With PET-OMat-S (machine-learned potential), we obtain for wurtzite gallium antimonide [P63mc, No. 186] an average volume per atom of 30 Å³ per atom.

With PET-OMAD-S (machine-learned potential), we obtain for Ta3Nb5N8 [P3m1, No. 156] (+0.5% strain applied along the [0001] axis) an average volume per atom of 11 Å³ per atom.

As measured, unstrained LiCl (Fm-3m) has a volume of 17.00 Å³/atom (diffraction). Calculations on B1 lithium chloride ((001) biaxial strain, ε = +1%) with PBE+D3(BJ) yield an average volume per atom of 16 Å³ per atom.

Calculations on Mg2Y [P63/mmc, No. 194] with WC yield an average volume per atom of 26 Å³ per atom.

With PBE, we obtain for TiPtSi2 [Pmn21, No. 31] ((001) biaxial strain, ε = +1.5%) an average volume per atom of 15 Å³ per atom.

Experiment gives ZnS (P63mc) a volume of 19.81 Å³/atom (4-layer polytype, diffraction). With PBE, we obtain for 4H-ZnS [P63mc] an average volume per atom of 20 Å³ per atom.

With PBE, we obtain for ZrNbC2 [P4/mmm, No. 123] an average volume per atom of 12 Å³ per atom.

Calculations on Zr5CN4 [I4/m] with MACE-MPA-0 (machine-learned potential) yield an average volume per atom of 12 Å³ per atom.

Calculations on Sc2Ge2Te5 [P-3m1, No. 164] with rev-vdW-DF2 yield an average volume per atom of 29 Å³ per atom.

With GFN1-xTB (tight binding), we obtain for Ti5C2N3 [I4/mmm, No. 139] an average volume per atom of 9 Å³ per atom.

With PET-OMAD-S (machine-learned potential), we obtain for HgCdSTe [P3m1, No. 156] an average volume per atom of 30 Å³ per atom.

Calculations on MgZnO2 [R-3m, No. 166] ((0001) biaxial strain, ε = -0.5%) with PBE+D3(BJ) yield an average volume per atom of 10 Å³ per atom.

With PET-OMat-S (machine-learned potential), we obtain for tin nitride [I-43d, No. 220] an average volume per atom of 15 Å³ per atom.

With MACE-MPA-0 (machine-learned potential), we obtain for LaCeCu2Sn2 [P-3m1] (+3% biaxial strain in the (11-20) plane) an average volume per atom of 25 Å³ per atom.

Calculations on Mo4Se5Te3 [P3m1] with PBE+D3(BJ) yield an average volume per atom of 21 Å³ per atom.

Calculations on CdMg3S2Se2 [Cmm2, No. 35] with AM05 yield an average volume per atom of 25 Å³ per atom.

Calculations on Ru2Rh [Cmcm] (-1% biaxial strain in the (100) plane) with r2SCAN yield an average volume per atom of 13 Å³ per atom.

With MACE-MPA-0 (machine-learned potential), we obtain for MoCd6 [Fm-3m, No. 225] an average volume per atom of 22 Å³ per atom.

With PBE, we obtain for Li2ZrMoO6 [R3, No. 146] (under 5 GPa pressure) an average volume per atom of 11 Å³ per atom.

Calculations on SiGe3 [P3m1, No. 156] with LDA yield an average volume per atom of 21 Å³ per atom.

Calculations on RuCoPtNi [Pmmm] with PET-OMat-S (machine-learned potential) (remark: not the ground state) yield an average volume per atom of 13 Å³ per atom.

Calculations on GeSi5N8 [I-4] (+0.75% uniaxial strain along [110]) with LDA yield an average volume per atom of 10 Å³ per atom.

Calculations on WSi3O8 [Cmmm] with PBEsol yield an average volume per atom of 9 Å³ per atom.

With PBEsol, we obtain for K2AuCl3 [P-3m1, No. 164] an average volume per atom of 26 Å³ per atom.

Calculations on Sn2SeTe3 [P3m1] with LDA yield an average volume per atom of 29 Å³ per atom.

Calculations on La2ScAlO6 [P4/mmm, No. 123] with PBE yield an average volume per atom of 12 Å³ per atom.

As measured, AlPO4 (P3221) has a volume of 12.88 Å³/atom (298 K, diffraction). Calculations on AlPO4 [P21] with MACE-MPA-0 (machine-learned potential) yield an average volume per atom of 16 Å³ per atom.

Calculations on WRe [Cmmm, No. 65] with EAM (force field) yield an average volume per atom of 15 Å³ per atom.

With GFN1-xTB (tight binding), we obtain for Ge3Si5 [Pm, No. 6] an average volume per atom of 23 Å³ per atom.

Calculations on FeMo7 [Im-3m, No. 229] with EAM (force field) yield an average volume per atom of 15 Å³ per atom.

With PBEsol, we obtain for HFeSe2 [Pnnm, No. 58] ((001) biaxial strain, ε = +1.6%) an average volume per atom of 14 Å³ per atom.

Calculations on MgZn3S4 [P3m1] (-1.5% biaxial strain in the (0001) plane) with r²SCAN+D3(BJ) yield an average volume per atom of 20 Å³ per atom.